First-principles data

InP ((001) biaxial strain, ε_∥ = +2%, ε_⊥ = 0) was studied in GFN1-xTB (tight binding), where its energy relative to the unstrained cell equals 9.259 meV/atom and its mean in-plane stress, positive in tension equals 2.653 GPa.
Within DFT (r2SCAN), orthorhombic Al3BN4 (Cmc21) (remark: without LO-TO splitting) is found to have a highest zone-center phonon of 877 cm⁻¹.
BaAlSi (P-6m2) was studied in DFT (r2SCAN), where its lattice constant a equals 4.302 Å, its lattice constant c equals 5.211 Å, its density equals 3.825 g/cm³, its mean distance to the nearest neighbour equals 2.856 Å, its shortest distance from Al to its first shell of neighbours equals 2.484 Å and its longest distance from Al to its first shell of neighbours equals 2.484 Å.
Within rev-vdW-DF2, monoclinic MoW3S6Se2 (Cm) (-0.8% axial strain in the [001] direction) is found to have a hole mass (harmonic mean over directions) of 0.710 m_e.
orthorhombic ScFe3Pt3P4 (Amm2) (spin-restricted) was studied in DFT (PBE), where its density of states within about 0.4 eV of the Fermi level equals 0.583 states/eV per atom and its energy relative to the ferromagnetic start equals 11.16 meV per Fe atom.
Within SevenNet-l3i5 (machine-learned potential), Cu2Zn3O5 (Imm2) is found to have a formation energy of -0.96 eV per atom.
Within rev-vdW-DF2, rhombohedral GeSnBr2I2 (R3m) is found to have a formation energy of -0.81 eV per atom.
orthorhombic ordered Sn0.5Si0.5O2 (C2221) was studied in DFT (PBEsol), where its longest distance from O to its first shell of neighbours equals 1.646 Å.
Within r²SCAN+rVV10, trigonal ordered HfS1.5Se0.5 (P3m1) is found to have a hole mass (harmonic mean over directions) of 0.324 m_e, a shear modulus (Hill average) of 26.52 GPa, a Young's modulus (Hill average) of 64.43 GPa, an elastic constant C11 of 145.5 GPa and an elastic constant C12 of 27.76 GPa.
cubic Rb2AgSbCl6 was studied in HSEsol, where its calculated band gap equals 2.07 eV.
monoclinic HfNb2TiC4 (C2/m) (ε_biax = -1% in the (100) plane) was studied in DFT (r2SCAN), where its density of states within about 0.2 eV of the Fermi level equals 0.310 states/eV per atom, its energy relative to the unstrained cell equals 4.344 meV/atom and its mean in-plane stress, positive in tension equals -6.165 GPa.
In experiments on unstrained IrTe2 (C2), the volume is 23.77 Å³/atom (100 K, diffraction). Within DFT (PBEsol), monoclinic IrTe2 (C2/m) (ε_biax = -1% in the (001) plane) is found to have a volume of 23.4 Å³ per atom.
Experimentally, SiO2 (amorphous) has an electron mass of 0.5 m_e (film, tunnelling effective mass, thermally grown thin oxide, Fowler-Nordheim tunnelling). Within DFT (PBE), high quartz (SiO2) is found to have an electron effective mass of 0.52 electron masses.
An ultrathin sheet of GeSSe (under an in-plane biaxial strain of +2%) was studied in PBE+D3(BJ), where its lowest optical phonon at the zone centre (negative if imaginary) equals 131.2 cm⁻¹.
Within r²SCAN+D3(BJ), hexagonal TaWS2Se2 (P-6m2) (ε_biax = +1.5% in the (0001) plane) is found to have a volume of 20.5 Å³ per atom.
orthorhombic YScAl2N4 (Pmm2) (-3% axial strain in the [100] direction) was studied in DFT (PBEsol), where its lattice constant a equals 2.967 Å, its lattice constant b equals 4.579 Å, its lattice constant c equals 6.166 Å, its density equals 4.835 g/cm³, its mean distance to the nearest neighbour equals 2.067 Å and its shortest distance from N to its first shell of neighbours equals 1.984 Å.